Crystal & Space group & Case & Theory & Theoretical smallest valence-to-conduction band gap at the same k-point [eV] & measured \\
\hline
RbSr2TaO5(100) & No. 71 & 8.0 Å thick film & r²SCAN+rVV10 & 2.857 & - \\
PbO2 & - & (010) film, thickness: approx. 15 Å & DFT-HSE06 & 1.116 & - \\
zinc-blende CdSe & F-43m & (110) surface, 10.8 Å film & DFT-r2SCAN & 1.640 & bulk CdSe (zincblende, F-43m): band gap = 1.7 eV (300 K) \\
Pb2CdSe2Te & No. 71 & - & DFT-HSE06 & 1.438 & - \\
Ca2SnTe3(11-20) & No. 164 & 8.9 Å thick film & DFT-HSE06 & 2.017 & - \\
BiInO3(001) & No. 62 & 8.4 Å thick film & DFT-r2SCAN & 2.818 & - \\
Cs2PdH2(001) & No. 58 & 8.1 Å thick film & DFT-HSE06 & 2.224 & - \\
B-Ta2O5(110) & - & 9.1 Å thick film & DFT-PBEsol & 3.082 & bulk Ta2O5 (Amm2): band gap = 4.0 eV (powder, diffuse reflectance) \\
Pb2CdSSe2 & No. 44 & - & DFT-r2SCAN & 1.428 & - \\
GeSiS3 & P21/c & sheet, 2 layers & DFT-HSE06 & 3.074 & - \\
ordered Hg0.4Zn0.6Se0.8Te0.2(010) & No. 160 & 4.2 Å thick film & DFT-HSE06 & 2.483 & - \\
RbAlS2(110) & No. 40 & 10.5 Å thick film & N12 & 2.801 & - \\
TiO2-II(110) & - & 7.0 Å thick film & OFR2 & 3.160 & bulk TiO2 (anatase, I41/amd): smallest direct gap = 3.98 eV (experiment quoted from earlier work) \\
RbAuC2 & P4/mmm & (110) surface, 6.3 Å film & DFT-HSE06 & 3.321 & - \\
CsYCdBr6 & P312 & - & DFT-HSE06 & 4.559 & - \\
MgCu2SiSe4 & No. 121 & - & DFT-HSE06 & 2.019 & - \\